Within r2SCAN+rVV10, BeMgH<sub>3</sub>F<sub>7</sub> (P3, trigonal) is found to have a crystal density of 2.32 g/cm^3, an energy above the convex hull of competing phases of 49 meV/atom and a cohesive energy of the solid of 4.22 eV atom⁻¹.
LiPt2Zn (Fm-3m) was studied in DFT (r2SCAN), where its average volume per atom equals 13.3 Å^3/atom.
Within r2SCAN+U, Na3CoAl2O6 (P-3m1) is found to have a net magnetic moment μ of 0.00 μB per atom.
In experiments on CaF2 (Fm-3m), the smallest direct gap is 12.1 eV (far-UV reflectance) and the density is 3.18 g/cm³ (cubic, 293 K). Within hybrid DFT (HSE06), calcium difluoride (CaF<sub>2</sub>) (Fm-3m, cubic) is found to have a calculated smallest direct band-gap energy E<sub>g</sub>,dir of 9.62 eV and a crystal density of 3.17 g/cm^3.